{"compound": "Zr4Sc2C3", "space_group": "C2/m, No. 12", "method": "HSE06", "mean atomic volume [Å³ per atom]": 17.2}
{"compound": "In2Ga3P4Sb", "space_group": "R3m", "system": "-0.8% biaxial strain in the (0001) plane", "method": "PBE0", "mean atomic volume [Å³ per atom]": 23.8}
{"compound": "Ni2P (dinickel phosphide)", "space_group": "Fm-3m, No. 225", "method": "LDA", "mean atomic volume [Å³ per atom]": 11.3, "lab value": "Ni2P (P-62m): volume 11.17 Å³/atom (diffraction)"}
{"compound": "AuAlSe2", "space_group": "C2/c, No. 15", "method": "PBEsol", "mean atomic volume [Å³ per atom]": 21.8}